Within r2SCAN meta-GGA, trigonal Al2AsGa2N3 [P3m1, No. 156] (+1% biaxial strain in the (0001) plane) is found to have an average volume per atom of 13.4 A^3/atom.
Ta2NbSi [Ama2] (+0.5% biaxial strain in the (010) plane) was studied in HSE03+SOC, where its average volume per atom equals 16.6 A^3/atom.
orthorhombic CuMgO2 [Cmme, No. 67] was studied in r2SCAN+rVV10, where its average volume per atom equals 9.3 A^3/atom.
Within rev-vdW-DF2, orthorhombic PbS4Sr3 [Pmmm, No. 47] is found to have an average volume per atom of 27.0 A^3/atom.
Hf4InPtN2 [P-6m2] was studied in HSE06 hybrid DFT, where its average volume per atom equals 16.0 A^3/atom.
Within HSE03, monoclinic Mn3Ni6PdPt2 [C2/m, No. 12] is found to have an average volume per atom of 13.5 A^3/atom.
YbOCl [R-3m] (at 6 GPa) was studied in r2SCAN+D3(BJ), where its average volume per atom equals 16.6 A^3/atom.
Within BLYP, trigonal CaMg2Sb2 [P-3m1, No. 164] is found to have an average volume per atom of 30.0 A^3/atom. Experimentally, it has a volume of 28.51 Å³/atom (diffraction).
HfRhNiCu [Pmmm] was studied in r2SCAN+rVV10, where its average volume per atom equals 13.7 A^3/atom.
Within DFT (PBEsol), rhombohedral ordered Ge0.8Sn0.2Te [R-3m, No. 166] is found to have an average volume per atom of 26.7 A^3/atom.
Within DFT (PBEsol), cubic Ba2LiO6Ru [Fm-3m, No. 225] is found to have an average volume per atom of 12.7 A^3/atom.
Within HSE12s, chalcopyrite zinc silicon phosphide (-2% uniaxial strain along [110]) is found to have an average volume per atom of 18.9 A^3/atom.